DFT results

At the LDA level, chalcostibite copper antimony disulfide (remark: doubtful: it includes the strain energy of another functional's geometry) shows a formation enthalpy of -0.35 eV per atom. Experimentally, it has a formation enthalpy of -127 kJ/mol (at 298 K, by electromotive force measurements). According to HSE, K2NaLaF6 in I4/m (+1.5% biaxial strain in the (001) plane) has a calculated bandgap of 8.14 eV.